monoclinic TaNb3P2N2 (space group Pm); PET-OMat-S (machine-learned potential); V/N: 13.8 A^3/atom
rhombohedral CrSiTe3 (space group R-3); rev-vdW-DF2; V/N: 27.3 A^3/atom
Ti4Fe5CoGa2 (space group Amm2); DFT-PBE (remark: doubtful); V/N: 13.3 A^3/atom
Mo2C (space group Pbcn); DFT-PBE; V/N: 12.5 A^3/atom
orthorhombic Ti2Co4AgAl intermetallic (space group Cmmm); PET-OMat-S (machine-learned potential); V/N: 12.9 A^3/atom
trigonal Ga3PAsSb (space group P3m1); DFT-PBEsol; V/N: 23.7 A^3/atom
tetragonal zirconium scandium nitride ZrScN2 (space group P4/mmm); DFT-PBE; V/N: 11.7 A^3/atom
GaF3 (space group R-3c); PW91; V/N: 12.5 A^3/atom [lab value: volume = 11.77 Å³/atom (293 K, diffraction)]
Mg2CdO3 (space group P-3m1); PET-OMat-S (machine-learned potential); V/N: 11.0 A^3/atom
monoclinic Mg5Se2Te3 (space group C2/m); CHGNet 0.3.0 (machine-learned potential); V/N: 24.6 A^3/atom
monoclinic hafnium zirconium oxide HfZrO4 (space group P2_1/m); DFT-PBEsol; V/N: 11.0 A^3/atom
orthorhombic Zn3Ag5 intermetallic (space group Amm2); DFT (r2SCAN); V/N: 16.1 A^3/atom
orthorhombic titanium nickel silicide TiNiSi2 (space group Pmn2_1); DFT-PBEsol; V/N: 12.7 A^3/atom
tetragonal HfZrCN (space group P4/mmm); DFT-PBE; V/N: 12.3 A^3/atom
trigonal Se; vdW-DF2; V/N: 29.5 A^3/atom [lab value: volume = 27.26 Å³/atom (diffraction)]
trigonal InAlPSb (space group P3m1); DFT-PBE; V/N: 27.9 A^3/atom
AlInGa6P4As4 (space group P1); GFN1-xTB (tight binding); V/N: 23.1 A^3/atom
monoclinic BiSb5Se2Te7 (space group Cm); r2SCAN+D3(BJ); V/N: 32.0 A^3/atom
Pt; DFT (r2SCAN); V/N: 15.3 A^3/atom [lab value: volume = 15.08 Å³/atom (diffraction)]
rhombohedral BiI3; PET-MAD-S 1.6+D3(BJ) (machine-learned potential); V/N: 42.3 A^3/atom [lab value: volume = 42.23 Å³/atom (diffraction)]
rhombohedral Ga2NP (space group R3m); PET-MAD-S 1.6 (machine-learned potential); V/N: 15.6 A^3/atom
monoclinic Bi2Sb2Se3Te2S (space group Pm); PET-MAD-S 1.6+D3(BJ) (machine-learned potential); V/N: 29.2 A^3/atom
triclinic hafnium zirconium titanium oxide HfZrTi2O8 (space group P-1); SevenNet-l3i5+D3(BJ) (machine-learned potential); V/N: 11.6 A^3/atom
Ti2FeCo (space group P4/mmm); DFT-PBEsol; V/N: 12.5 A^3/atom
paraelectric LiNbO3 (space group R-3c); DFT-PBEsol; V/N: 10.6 A^3/atom [lab value: volume = 10.29 Å³/atom (diffraction)]
trigonal SiWN2 (space group P3m1); MACE-MPA-0 (machine-learned potential); V/N: 10.4 A^3/atom
SnGe2N4 (space group I-42d); DFT (r2SCAN); V/N: 12.4 A^3/atom
cubic NbV intermetallic (space group Pm-3m); DFT-PBEsol; V/N: 15.3 A^3/atom
tetragonal tantalum niobium selenide TaNbSe8 (space group P422); SevenNet-l3i5 (machine-learned potential); V/N: 23.5 A^3/atom
tetragonal strontium zirconium titanium oxide Sr2ZrTiO6 (space group I4/m); SevenNet-0+D3(BJ) (machine-learned potential); V/N: 13.0 A^3/atom
triclinic MgZn3Si4N8 (space group P1); DFT-PBEsol; V/N: 10.4 A^3/atom
orthorhombic WMo intermetallic (space group Cmmm); DFT-PBEsol; V/N: 15.5 A^3/atom